DFT results

ordered AgBr₀.₇₅Cl₀.₂₅ (Pm3̄m, No. 221)
functional: r²SCAN
calculated Eg (direct): 3.347 eV

α-AlLiO₂, at 12 GPa
functional: GW (G0W0@PBE)
calculated Eg (direct): 9.938 eV

ZrTe2O8 (P-3m1)
functional: GGA-PBE
remark: doubtful
directionally averaged hole effective mass (harmonic mean): 3.216 m_0

AuLiSb (F4̄3m, No. 216), +1.5% uniaxial strain along [110]
functional: GGA-PBE
Fermi-level density of states: 0.437 states/eV per atom
avg. Fermi velocity vF: 7.767 10⁵ m/s
E(ε) − E(0): 0.352 meV per atom
tension-positive uniaxial stress: 0.375 GPa

Cu₃Mn (Pm3̄m, No. 221)
functional: MACE-MPA-0 (machine-learned potential)
remark: not the ground state
polycrystalline longitudinal sound velocity: 4.802 km/s
polycrystalline shear wave velocity: 2.368 km/s
θD from elastic constants: 339.2 K

ordered W₀.₅Mo₀.₅STe (P6̄m2, No. 187), +0.75% shear strain between [11-20] and [0001]
functional: PBE+D3(BJ)
mean nearest-neighbour distance: 2.566 Å
min. Te–1NN distance: 2.689 Å
longest Te–neighbour distance in the first coordination sphere: 2.690 Å

NbSrO₃ (P4/mbm, No. 127)
functional: GGA-PBE
formation energy per atom: -3.0 eV per atom

ZnCd₆S₇ (I4̄m2, No. 119)
functional: Stillinger-Weber (force field)
V/N: 24 Å³ per atom

TaNaS₃ (C2/m, No. 12), at 2 GPa
functional: MACE-MPA-0 (machine-learned potential)
relative enthalpy ΔH vs. the R3m polymorph: -147.1 meV per atom

SnZrSSe3 (Pm), on the lattice of SnPtSSe3
functional: r²SCAN+D3(BJ)
mean nearest-neighbour distance: 2.606 Å
average of the 6 shortest interatomic distances from the Zr site: 2.631 Å

ordered Hf₀.₅Zr₀.₅O₂ (P4̄m2, No. 115), +2% biaxial strain in the (001) plane
functional: rev-vdW-DF2
calculated band gap: 3.9 eV

NiTiSi₂ (P4/mmm, No. 123), +2% biaxial strain in the (001) plane, other dimensions held
functional: LDA (VWN)
near-Fermi-level density of states (DOS, window half-width ≈ 0.2 eV): 0.474 states/eV per atom
avg. Fermi velocity vF: 4.261 10⁵ m/s

Nb₃VHf₂N₆ (P3m1, No. 156)
functional: DFT-LDA
V/N: 10 Å³ per atom

ordered HfGe₀.₅Si₀.₅O₄ (C2/m, No. 12)
functional: GGA-PBEsol
remark: doubtful: it includes the strain energy of another functional's geometry
formation energy per atom: -2.8 eV per atom

RhNaO₂ (Fd3̄m, No. 227)
functional: GGA-PBE
lowest q = 0 optical phonon frequency ν_opt (minus sign if imaginary): 164.8 cm⁻¹

ordered GaTe₀.₂₅Se₀.₇₅ (P3m1, No. 156), +0.75% uniaxial strain along [11-20]
functional: rVV10
E(ε) − E(0): 0.333 meV per atom
tension-positive uniaxial stress: 0.482 GPa

CdCl2-type NiCl₂ (R3̄m, No. 166), -2% biaxial strain in the (0001) plane
functional: r²SCAN
net spin moment: 0.7 Bohr magnetons per atom

Al₂Sn (Immm, No. 71), +0.8% biaxial strain in the (010) plane
functional: GGA-PBE
unit-cell edge length a: 3.100 Å
unit cell dimension b: 3.935 Å
lattice constant c: 10.32 Å
calculated density: 4.556 g/cm³
mean nearest-neighbour distance: 2.924 Å
min. Al–1NN distance: 2.835 Å

GaIn₂N₃ (Cm, No. 8)
functional: GFN1-xTB (tight binding)
V/N: 16 Å³ per atom

CuBiS2 (Pnma), +3% uniaxial strain along [100]
functional: GLLB-SC
remark: doubtful: the k-points may have missed a band edge, or a crossing of bands
effective mass of electrons: 0.45 m_0

CoNiSi2 (P21)
functional: GGA-PBE
min. Si–1NN distance: 2.319 Å
longest Si–neighbour distance in the first coordination sphere: 2.792 Å

AuBiO2 (P4mm), on the lattice of AgBiO2
functional: r²SCAN
Fermi-level density of states: 0.120 states/eV per atom

NbTi3Ge4Si4 (C2)
functional: r²SCAN
V/N: 15 Å³ per atom

CdBrI, nanosheet
functional: GGA-PBEsol
calculated Eg (direct): 2.579 eV

2H-Ge, started as lonsdaleite
functional: PET-MAD-S 1.6 (machine-learned potential)
B0: 60 GPa
observed: Ge (diamond, Fd-3m): bulk modulus = 75 GPa (300 K)

ordered NiGe₀.₂₅Si₀.₇₅ (Amm2, No. 38), +1.5% biaxial strain in the (001) plane, other dimensions held
functional: DFT-LDA
near-Fermi-level density of states (DOS, window half-width ≈ 0.2 eV): 0.287 states/eV per atom
E(ε) − E(0): 6.276 meV per atom
avg. in-plane stress (+ = tension): 5.667 GPa

InScO3 (R32)
functional: GGA-PBE
calculated density: 5.457 g/cm³
mean nearest-neighbour distance: 2.118 Å
unit-cell edge length a: 5.465 Å
lattice constant c: 14.66 Å
average of the 6 shortest interatomic distances from the Sc site: 2.152 Å

LiCu₄PBi₂ (P4/mmm, No. 123)
functional: PET-MAD-S 1.6 (machine-learned potential)
remark: without LO-TO splitting
highest Γ-point phonon frequency: 404 cm⁻¹

ordered In₀.₅Ga₀.₅Se (P6₃mc, No. 186)
functional: PBE+D4
lowest q = 0 optical phonon frequency ν_opt (minus sign if imaginary): -65.10 cm⁻¹

MnO (P42/mmc)
functional: GGA-PBEsol
remark: not the ground state
calculated band gap: 0.0 eV
observed: MnO (Fm-3m): band gap = 4.1 eV (powder, O K-edge x-ray emission and absorption)

wurtzite GaAs (P63mc), +1.5% biaxial strain in the (0001) plane
functional: HSE
calculated band gap: 0.9 eV
observed: unstrained GaAs (zincblende, F-43m): band gap = 1.5 eV

RuHfSr₂O₆ (I4/m, No. 87)
functional: SevenNet-0 (machine-learned potential)
formation energy per atom: -2.6 eV per atom